{"compound": "RbAuI3", "space_group": "C2/m, #12", "method": "rVV10", "formation energy [eV per atom]": -0.66}
{"compound": "olivine cadmium orthogermanate", "method": "rVV10", "formation energy [eV per atom]": -1.49}
{"compound": "Na2CdGe2S6", "space_group": "Cc, #9", "method": "LDA", "formation energy [eV per atom]": -0.69}
{"compound": "alpha-tin monosulfide", "method": "r²SCAN+D3", "formation energy [eV per atom]": -0.52, "measured": "formation enthalpy = -100 kJ/mol, or -0.5182 eV/atom (298 K)"}
{"compound": "P2Se5 (phosphorus pentaselenide)", "space_group": "P21/c, #14", "method": "r²SCAN+rVV10", "formation energy [eV per atom]": -0.03}
{"compound": "rock-salt SnTe", "space_group": "Fm-3m", "method": "rVV10", "formation energy [eV per atom]": -0.31, "measured": "formation enthalpy = -59.4 kJ/mol"}
{"compound": "γ-CuTi-type TiAg", "method": "PET-MAD (a learned potential that was trained on r²SCAN), at its own relaxed structure and not DFT's", "formation energy [eV per atom]": -0.06, "measured": "formation enthalpy = -3.199 kJ/mol (powder, direct synthesis calorimetry)"}
{"compound": "cristobalite-type BPO4", "space_group": "I-4", "method": "r²SCAN+D4", "formation energy [eV per atom]": -2.51}
{"compound": "C15 HfV2", "method": "LAK", "formation energy [eV per atom]": 0.02}
{"compound": "FeSi2 (iron disilicide)", "space_group": "Cmce, #64", "method": "revPBE+D3", "formation energy [eV per atom]": -0.64, "measured": "formation enthalpy = -18.6 kcal/mol (298 K)"}
{"compound": "cubic perovskite potassium manganese fluoride", "method": "SCAN", "formation energy [eV per atom]": -2.98}
{"compound": "SrMgF4 (strontium magnesium fluoride)", "space_group": "P21, #4", "method": "PBE0", "formation energy [eV per atom]": -3.88}
{"compound": "CaGa2O4 (calcium gallate)", "space_group": "Pna21, #33", "method": "revPBE", "formation energy [eV per atom]": -2.08}
{"compound": "Ba2B10O17", "space_group": "P-1", "method": "LAK", "formation energy [eV per atom]": -2.74}
{"compound": "cubic aluminum antimonide", "method": "r²SCAN", "formation energy [eV per atom]": -0.27, "measured": "formation enthalpy = -50.2 kJ/mol (cubic, 298 K)"}
{"compound": "Tm2CdS4", "space_group": "Fd-3m", "method": "revPBE", "formation energy [eV per atom]": -1.65}
{"compound": "tetragonal CsPb2Br5", "space_group": "I4/mcm, #140", "method": "vdW-DF3-opt2", "formation energy [eV per atom]": -1.20}
{"compound": "tetragonal BaC2", "space_group": "I4/mmm", "method": "LAK", "formation energy [eV per atom]": -0.08, "measured": "formation enthalpy = -74.9 kJ/mol, or -0.259 eV/atom (298.15 K)"}
{"compound": "LiClO4 (lithium perchlorate)", "space_group": "Pnma, #62", "method": "MACE-MPA-0 (a learned potential that was trained on PBE), at its own relaxed structure and not DFT's", "formation energy [eV per atom]": -0.47, "measured": "formation enthalpy = -381 kJ/mol (298.15 K, evaluated thermochemical table)"}
{"compound": "Ni2SiO4", "space_group": "Fd-3m", "method": "B3LYP", "formation energy [eV per atom]": -2.10, "measured": "formation enthalpy = -1390 kJ/mol (powder, 298.15 K)"}
{"compound": "hexagonal Mn5Si3", "space_group": "P63/mcm", "method": "BLYP", "formation energy [eV per atom]": -0.13, "measured": "formation enthalpy = -231 kJ/mol (298 K)"}
{"compound": "LaAu", "space_group": "Pnma, #62", "method": "HSE06+D3", "formation energy [eV per atom]": -0.80}
{"compound": "Bi2Hg3S2Cl8", "space_group": "C2/m, #12", "method": "SCAN", "formation energy [eV per atom]": -0.82}
{"compound": "chalcopyrite magnesium silicon phosphide", "space_group": "I-42d, #122", "method": "vdW-DF-cx", "formation energy [eV per atom]": -0.43}
{"compound": "Pb2Nb2O3(SeO3)4", "space_group": "C2/c, #15", "method": "PBE0", "formation energy [eV per atom]": -1.49}
{"compound": "livingstonite HgSb4S8", "method": "GGA-PBE", "formation energy [eV per atom]": -0.23}
{"compound": "parawollastonite-type cadmium metasilicate", "method": "BEEF-vdW, with its ensemble's spread", "formation energy [eV per atom]": -2.15, "measured": "formation enthalpy = -1189 kJ/mol (monoclinic, 298 K)"}
{"compound": "CaC2-type gadolinium dicarbide", "method": "RPBE", "formation energy [eV per atom]": -0.17, "measured": "formation enthalpy = -101.2 kJ/mol (298 K, solid-state galvanic cell)"}
{"compound": "kagome Fe3Sn2", "method": "revPBE", "formation energy [eV per atom]": 0.03}
{"compound": "AlB2-type manganese diboride", "method": "GGA-PBEsol", "formation energy [eV per atom]": -0.31, "measured": "formation enthalpy = -94.14 kJ/mol, or -0.3252 eV/atom (298 K)"}
{"compound": "PdSe (palladium(II) selenide)", "space_group": "P42/mbc, #135", "method": "vdW-DF2", "formation energy [eV per atom]": -0.30}
{"compound": "HgCl2 (mercuric chloride)", "space_group": "Pnma, #62", "method": "SCAN", "formation energy [eV per atom]": -0.76, "measured": "formation enthalpy = -0.7749 eV/atom (298.15 K)"}